MACE-MPA-0 (machine-learned potential) gives CsMgAuSeS in C2/m a polycrystalline shear modulus in the Voigt-Reuss-Hill approximation of 6.71 GPa, an isotropic Young's modulus in the Voigt–Reuss–Hill (VRH) scheme of 17.51 GPa, a maximum zone-centre vibrational frequency of the computational cell of 323.9 cm^-1, an alloy formation enthalpy from the Cmme parent compounds CsMgAuS<sub>2</sub> and CsMgAuSe<sub>2</sub> of -1.712 meV per atom, a VRH Poisson's ratio of 0.304 and a polycrystalline longitudinal sound velocity of 2.175 km s⁻¹.

DFT (PBEsol) gives AuCu<sub>5</sub> in P-62m an E<sub>form</sub> of 0.0 eV per atom.

r2SCAN+D3(BJ) predicts that Ag<sub>2</sub>PbSeTe<sub>2</sub> in Cmc2<sub>1</sub> has a near-Fermi-level density of states (DOS, window half-width ≈ 0.4 eV) of 0.505 states/eV per atom.

SCAN+rVV10 gives Ag<sub>2</sub>BeSe<sub>4</sub>Si in I-4 an E<sub>form</sub> of -0.4 eV per atom.

AM05 gives O<sub>4</sub>PbZn<sub>2</sub> in Fd-3m (remark: without LO-TO splitting) a highest phonon wavenumber at q = 0 (without LO–TO splitting) of 593 cm^-1.

hybrid DFT (HSE06) predicts that LaOBr (lanthanum oxybromide) in P4/nmm (remark: doubtful: it relaxed to a cell whose proportions differ from the given one's by over 8%) has a volume of 24 Å³/atom. As measured, it has a volume of 21.07 Å³/atom (diffraction).

DFT (r2SCAN) gives Cs<sub>2</sub>K<sub>2</sub>P<sub>2</sub>Zn in R-3m (+0.75% equibiaxial strain in (11-20)) a calculated bandgap of 1.3 eV.

DFT (PBEsol) predicts that C<sub>2</sub>O<sub>6</sub>SrZn in R-3 (-0.75% equibiaxial strain in (10-10)) has a volume of 11 Å³/atom.